Computed values

| Formula | Symmetry | Case | Method | Theoretical smallest direct gap [eV] | measured |
|---|---|---|---|---|---|
| AuPS2 | Pm | - | HSE06+D3 | 1.716 | - |
| BiBr3CdCl3Rb | P1 | - | PBE0+SOC | 4.140 | - |
| SrMg2N2 | P-3m1 | -1.5% uniaxial strain along [1-100] | DFT-r2SCAN | 2.390 | - |
| Ba2CdO6Te | R-3 | biaxial ε∥ = +2.4%, (0001) plane | DFT-HSE06 | 2.767 | unstrained Ba2CdO6Te (I4/m): band gap = 3.3 eV (powder, diffuse reflectance) |
| lead bismuth fluoride PbBiF5 | C2/c | - | LC-ωPBE | 9.614 | - |
| lutetium indium gallium nitride LuInGa2N4 | I-4 | - | DFT-HSE06 | 2.756 | - |
| potassium sodium vanadium oxide KNa2VO4 | I-42m | under 2.5 GPa | DFT-HSE06 | 5.696 | - |
| GeHfO8Zr2 | P2/m | - | N12 | 2.477 | - |
| cesium rubidium silver fluoride CsRb2AgF4 | Imm2 | - | DFT-HSE06 | 3.997 | - |
| ordered AlAs0.4Sb0.6 | R3m | constrained to the Ga5As2Sb3 lattice | evGW@r²SCAN | 1.493 | - |
| cadmium silver indium sulfide Cd2AgInS4 | Cm | constrained to the Mg2AgInS4 lattice | DFT-r2SCAN | 0.699 | - |
| MoO8SiY2 | I-4 | - | DFT-PBEsol | 2.524 | - |